| crystal | symmetry | expt. | theory | result |
|---|---|---|---|---|
| monoclinic KCuPdSe$_5$ | P2$_1$/m | - | HSE06 hybrid DFT | calculated smallest direct band-gap energy E$_g$,dir 1.88 eV |
| tetragonal NaCuSe | P4/nmm | - | r2SCANh | calculated smallest direct band-gap energy E$_g$,dir 1.23 eV; calculated density 4.90 g/cm^3; energy above the convex hull of competing phases 12 meV/atom |
| rhombohedral CoMnFe$_2$O$_6$ | R3 | - | HSE06 hybrid DFT | calculated smallest direct band-gap energy E$_g$,dir 2.25 eV; calculated density 5.46 g/cm^3 |
| tetragonal LiNi$_2$F$_5$ | I4$_1$/amd | - | r2SCAN+U | calculated smallest direct band-gap energy E$_g$,dir 4.70 eV |
| trigonal Na$_2$PuF$_6$ | P3 | - | r2SCAN meta-GGA | calculated smallest direct band-gap energy E$_g$,dir 1.86 eV |
| orthorhombic LiRuWO$_6$ | Pbcn | - | HSE06+D3 | calculated smallest direct band-gap energy E$_g$,dir 2.08 eV; calculated density 6.87 g/cm^3 |
| rhombohedral silicon chloride trifluoride | R3m | - | r2SCAN+rVV10 | calculated smallest direct band-gap energy E$_g$,dir 7.20 eV |
| rhombohedral CaHgO$_2$ | R$\bar{3}$m | - | HSE06 hybrid DFT | calculated smallest direct band-gap energy E$_g$,dir 4.21 eV |
| triclinic RbIn$_2$NbSe$_6$ | P1 | - | HSE06 hybrid DFT | calculated smallest direct band-gap energy E$_g$,dir 2.10 eV |
| trigonal BaAlSiH | P$\bar{3}$m1 | - | HSE06 hybrid DFT | calculated smallest direct band-gap energy E$_g$,dir 0.33 eV |
| ilmenite-type ZnSnO3 | R-3 | optical gap 3.7 eV (at an unstated temperature, by optical absorption) | r2SCANh | calculated smallest direct band-gap energy E$_g$,dir 3.28 eV; calculated density 6.82 g/cm^3; energy above the convex hull of competing phases 56 meV/atom |
| MgP4 | C2/c | - | HSE06 hybrid DFT | calculated smallest direct band-gap energy E$_g$,dir 1.77 eV |